DFT results

* In2Ga3AlP6 [P3m1]: GGA-PBEsol (remark: doubtful) mean clamped-ion dielectric constant 10.22, orientation-averaged phonon thermal conductivity at room temperature 32.44 W m⁻¹ K⁻¹, κ_L (⊥ c, 300 K) 38.16 W m⁻¹ K⁻¹, κ_L,c(300 K) 21.00 W m⁻¹ K⁻¹, Tr(κ_L)/3 at room temperature with zero isotopic mass variance 33.20 W m⁻¹ K⁻¹, n_avg (long-wavelength limit, mean over directions) 3.197
* cubic TiOs₂Si [Fm3̄m, #225]: r²SCAN density ρ 14.02 g cm⁻³, average nearest-neighbor distance 2.599 Å, a-axis length 6.003 Å, mean Si-site bond distance (CN = 8) 2.599 Å
* Ba2IrCu [R3m], -1.5% biaxial strain in the (0001) plane: HSE calculated band gap 0.00 eV
* tetragonal ordered Hf₀.₅Ti₀.₅Au [P4mm, #99], at a pressure of 10 GPa: r²SCAN (remark: without LO-TO splitting) highest phonon wavenumber at q = 0 (without LO–TO splitting) 277 cm-1
* tetragonal Na₂MgSnSe₄ [I4̄, #82], at a pressure of 1 GPa: GGA-PBEsol frequency of the lowest Γ-point optical mode (negative values denote imaginary frequencies) 50.63 cm-1, mean clamped-ion dielectric constant 5.534, n_avg (long-wavelength limit, mean over directions) 2.352, optical anisotropy Δn (n_e − n_o) -0.037
* orthorhombic LaLuCo₂Si₂ [Imma, #74], uniaxially strained by -1.2% along [100]: PET-OMat-S (machine-learned potential) (remark: doubtful: it relaxed to a cell whose proportions differ from the given one's by over 8%) frequency of the lowest Γ-point optical mode (negative values denote imaginary frequencies) 78.91 cm-1
* MnP-type NiSi [Pnma], +1% uniaxial strain along [100]: r²SCAN (remark: without LO-TO splitting) highest phonon wavenumber at q = 0 (without LO–TO splitting) 414 cm-1 [measured: NiSi (Pnma): highest zone-centre phonon = 398 cm⁻¹ (film, Raman scattering at room temperature)]
* orthorhombic ZrVAs [Fmmm, #69]: r²SCAN calculated band gap 0.00 eV
* Ba2HgO2Br2 [C2/m]: GGA-PBEsol static ε_r 10.6
* monoclinic Be₃Mg₂CdSe₆ [C2, #5]: TM formation enthalpy -0.82 eV atom⁻¹
* tetragonal W₄Al₃ [I4/mmm, #139]: PET-OMat-S (machine-learned potential) V/N 15.7 Å3/atom
* rhombohedral SnGe₂C [R3m, #160], at a pressure of 6 GPa: HSE V/N 18.2 Å3/atom
* tetragonal MnInGaTe₄ [I4̄, #82]: GGA-PBEsol (remark: not the ground state) V/N 31.5 Å3/atom
* hexagonal Na₂Be₂PAs [P6̄m2, #187]: GGA-PBEsol frequency of the lowest Γ-point optical mode (negative values denote imaginary frequencies) 81.80 cm-1, mean clamped-ion dielectric constant 7.942, n_avg (long-wavelength limit, mean over directions) 2.818
* orthorhombic Cu₂RhAl₃ [Cmmm, #65]: r²SCAN (remark: without LO-TO splitting) highest phonon wavenumber at q = 0 (without LO–TO splitting) 345 cm-1
* antiperovskite Sr3SnO [Pm-3m], +1.2% biaxial strain in the (001) plane: MACE-MPA-0 (machine-learned potential) elastic strain energy 2.332 meV/atom, mean in-plane stress (negative in compression) 1.106 GPa
* cubic LaYHgZn [F4̄3m, #216]: PET-OMat-S (machine-learned potential) (remark: without LO-TO splitting) highest phonon wavenumber at q = 0 (without LO–TO splitting) 115 cm-1
* triclinic RbAsCl₃F [P1, #1]: r²SCAN (remark: without LO-TO splitting) highest phonon wavenumber at q = 0 (without LO–TO splitting) 620 cm-1
* FeSi [Pm-3m], +1% biaxial strain in the (111) plane: HSE (remark: without LO-TO splitting) highest phonon wavenumber at q = 0 (without LO–TO splitting) 354 cm-1 [measured: unstrained FeSi (cubic B20, P213): highest zone-centre phonon = 436 cm⁻¹ (Raman scattering)]
* tetragonal Mg₄NbO₅ [I4/m, #87]: HSE frequency of the lowest Γ-point optical mode (negative values denote imaginary frequencies) -296.2 cm-1
* hexagonal ordered CaSe₀.₅Te₀.₅ [P6̄m2, #187]: GGA-PBEsol (remark: without LO-TO splitting) highest phonon wavenumber at q = 0 (without LO–TO splitting) 223 cm-1
* tetragonal YLuHgO₂ [I4mm, #107], in the YLuAgO₂ lattice: GGA-PBEsol DOS within ~0.2 eV of E_F 0.232 states/eV per atom
* Ti2V2Mn [I4/mmm]: HSE12s V/N 14.1 Å3/atom
* monoclinic Mg₂Sb₂O₇ [C2/m, #12]: PBEsol+D3(BJ) (remark: doubtful: it includes the strain energy of another functional's geometry) formation enthalpy -1.92 eV atom⁻¹